Simulation summary

formula	space group	case	experiment	theory	remark	result
YAl2	Fd-3m	-	-	WC	without LO-TO splitting	highest phonon wavenumber at q = 0 (without LO–TO splitting) 407 cm-1
chalcopyrite CdGeP2	I-42d	-	volume 22.15 Å³/atom (diffraction)	MACE-MPA-0 (machine-learned potential)	-	atomic volume 23.2 Å3/atom
SrCaAsI	Pmm2	(001)-plane biaxial strain: +1%, cell clamped out of plane	-	GGA-PBEsol	-	m_e* 0.26 m0
Pd3Zn	R-3m	at the lattice parameters of Cu3Zn	-	MS2	-	DOS within ~0.2 eV of E_F 0.668 states/eV per atom; Fermi-surface average of v_F 4.964 10⁵ m/s
Cu2NiAl	F-43m	at the lattice parameters of Cu2NiSn	-	GGA-PBEsol	-	DOS within ~0.2 eV of E_F 0.472 states/eV per atom; Fermi-surface average of v_F 7.361 10⁵ m/s; largest atomic spin magnetic moment 0.000 μB
rock salt SnTe	Fm-3m	-	bulk modulus 43.5 GPa (cubic, 300 K)	LDA	-	incompressibility 51 GPa
Sr2TiNbO6	P4/mmm	at the lattice parameters of Sr2ZrNbO6	-	GGA-PBE	-	mean nearest-neighbour (NN) spacing 2.225 Å; mean Ti-site bond distance (CN = 6) 2.064 Å
GeSi2N4	Pm	+2% (001) biaxial strain	-	GGA-PBE	-	atomic volume 11.6 Å3/atom
YAgSi	P-62m	-	-	r²SCAN	-	DOS within ~0.2 eV of E_F 0.127 states/eV per atom; arithmetic mean of the Voigt and Reuss shear moduli 59.46 GPa; polycrystalline Young's modulus (Hill) 147.4 GPa; elastic stiffness c11 160.6 GPa; elastic stiffness c12 50.76 GPa; elastic stiffness c13 64.61 GPa
ScZn3B	Pm-3m	-	-	r²SCAN	-	ρ 5.722 g cm⁻³; mean nearest-neighbour (NN) spacing 2.264 Å; a-axis lattice constant 4.181 Å; mean Zn-site bond distance (CN = 2) 2.091 Å
NiAg	R-3m	-	-	AM05	-	calculated band-gap energy 0.00 eV
IrCo3	Cmmm	-	-	LDA	-	net spin moment 1.04 μB per atom
rutile (TiO2)	-	-1% (001) biaxial strain	unstrained TiO2 (P42/mnm): volume 10.39 Å³/atom (diffraction)	GFN1-xTB (tight binding)	-	atomic volume 9.1 Å3/atom
Ge2SSe	-	sheet, +1% biaxial strain in its plane	-	rev-vdW-DF2	-	calculated lowest direct bandgap 1.369 eV
Co2Si	P63/mmc	at 16 GPa	Co2Si (Pnma) at ambient pressure: volume 10.89 Å³/atom (diffraction)	PET-OMAD-S (machine-learned potential)	-	atomic volume 9.7 Å3/atom
InScMn2O6	P-3m1	-	-	GGA-PBE	doubtful: it includes the strain energy of another functional's geometry	enthalpy of formation -2.14 eV per atom
orthorhombic perovskite RbNbO3	-	-1% (001) biaxial strain	-	GGA-PBEsol	-	longest center-to-vertex distance in the Nb coordination polyhedron 2.240 Å; relative change in the (001) interplanar spacing 0.620 %
tetragonal ZrO2	-	+1% uniaxial deformation along [100]	unstrained ZrO2 (tetragonal, P42/nmc): highest zone-centre phonon 648 cm⁻¹ (powder, Raman spectroscopy)	GGA-PBEsol	without LO-TO splitting	highest phonon wavenumber at q = 0 (without LO–TO splitting) 640 cm-1
HfS2	-	two-dimensional structure, in-plane uniaxial ε = +1.5%, ⊥ shortest lattice translation	-	LDA	-	calculated band-gap energy 1.04 eV
ordered Sn0.5Si0.5C	P3m1	-1.5% (0001) biaxial strain	-	MACE-MPA-0 (machine-learned potential)	-	strain energy E_s 6.256 meV per atom; ⟨σ_∥⟩ (tension positive) -4.960 GPa
Gd3Ni8Al	P63/mmc	-	-	PBE+U	-	atomic volume 15.1 Å3/atom
ordered Ge1.5Si1.5N4	P-6	-	-	GGA-PBE	-	frequency of the lowest Γ-point optical mode (negative values denote imaginary frequencies) 136.6 cm-1; ⟨ε_∞⟩ 4.689; direction-averaged n(0) 2.165; birefringence Δn (n_e − n_o) 0.018
NbTaCSi	R3m	-	-	r²SCAN	-	DOS within ~0.2 eV of E_F 0.636 states/eV per atom; Fermi-surface average of v_F 5.133 10⁵ m/s
fluorite-type NiSi2	-	-3% uniaxial deformation along [110]	unstrained NiSi2 (Fm-3m): volume 13.17 Å³/atom (diffraction)	GGA-PBEsol	-	atomic volume 12.9 Å3/atom
Hf8N5	P-4m2	+3.6% strain along [001], no Poisson relaxation	-	r²SCAN	doubtful	strain energy E_s 18.32 meV per atom
cubic K2PtBr6	Fm-3m	+2.4% shear strain between [110] and [001]	-	r²SCAN	-	m_e* 0.47 m0
Mn2AlBi	Pmn21	-	-	GGA-PBE	-	ρ 8.073 g cm⁻³; mean nearest-neighbour (NN) spacing 2.638 Å; a-axis lattice constant 4.280 Å; unit cell dimension b 6.102 Å; unit cell dimension c 5.448 Å; mean Bi-site bond distance (CN = 7) 2.977 Å
ScIn2P2As	P-6m2	-	-	r²SCAN	doubtful	DOS within ~0.2 eV of E_F 0.093 states/eV per atom
CaMgAsI	Pmm2	+1% (001) biaxial strain	-	GW (G0W0 from PBE)	-	calculated lowest direct bandgap 2.331 eV
Ga2Al3P2As3	Cm	-	-	MACE-MPA-0+D3(BJ) (machine-learned potential)	-	enthalpy of formation -0.44 eV per atom
half-Heusler TaFeSb	F-43m	-	-	GGA-PBEsol	without LO-TO splitting	highest phonon wavenumber at q = 0 (without LO–TO splitting) 278 cm-1
Sn2Te2SeS	Pm	-	-	PET-MAD-S 1.6 (machine-learned potential)	-	enthalpy of formation -0.24 eV per atom